Simulation summary

Task: estimate the LDA result for rock-salt NaF.
Answer: K_0 62 GPa
When it is measured, the bulk modulus is 45.7 GPa.

Task: estimate the PBEsol result for beta-MgPd3 (Pm-3m).
Answer: K_0 152 GPa